Calculated properties

formula  symmetry  case  method  atomic volume [A^3/atom]  expt.
Pb3Mg3S2Se4  Cm  -  PBEsol  29.5  -
FeCoSi  P3m1  -1% (11-20) biaxial strain  PBEsol  10.4  -
CdHfF6  R-3  under 6 GPa  HSE06  13.6  -
C18H10Cl2O2S2  P-1  under 0.5 GPa  HSE06+D3  11.0  C18H10Cl2O2S2 (P-1) at ambient pressure: volume 11.20 Å³/atom (130 K, diffraction)